AgHfZn<sub>4</sub> (P6/mmm), in the MgHfZn<sub>4</sub> lattice / DFT (PBEsol) / density of states within about 0.2 eV of the Fermi level 0.395 states/eV per atom / Drude plasma energy (mean over directions) 5.578 eV / Drude plasma energy (in the basal plane) 4.988 eV / Drude plasma energy (along c) 6.602 eV / resistivity times mean free path, ρλ (mean over directions) 11.73 10⁻¹⁶ Ω m² / resistivity times mean free path, ρλ (in the basal plane) 14.00 10⁻¹⁶ Ω m²
MoBr<sub>6</sub> (R-3) / DFT (LDA) / calculated smallest direct gap 0.231 eV
Ca<sub>2</sub>CrMoO<sub>8</sub> (I-4m2) / DFT (PBEsol) / transverse speed of sound in a polycrystal 2.863 km/s / elastic Debye temperature 395.5 K
Zn<sub>3</sub>TeS<sub>2</sub> (I2<sub>1</sub>2<sub>1</sub>2<sub>1</sub>) / DFT (PBEsol) / lowest optical phonon at the zone centre (negative if imaginary) 44.40 cm⁻¹
In<sub>5</sub>Ga<sub>2</sub>Sb<sub>3</sub>As<sub>4</sub> (R3m), -1.2% [0001] uniaxial strain / DFT (r2SCAN) / calculated band gap 0.00 eV
ScAu<sub>2</sub>Si<sub>2</sub> (I4/mmm) / hybrid DFT (HSE06) (remark: without LO-TO splitting) / highest zone-center phonon frequency 543 cm-1
CuAlSSe (Cc) / DFT (PBEsol) / mean electron effective mass 0.16 m_e
MoWS<sub>2</sub>Se<sub>2</sub> (Cm) / HISS+SOC / calculated smallest direct gap 1.788 eV; vs observed: MoWS2Se2 (alloy, P63/mmc): optical gap = 1.74 eV (nanostructure, UV-Vis absorbance)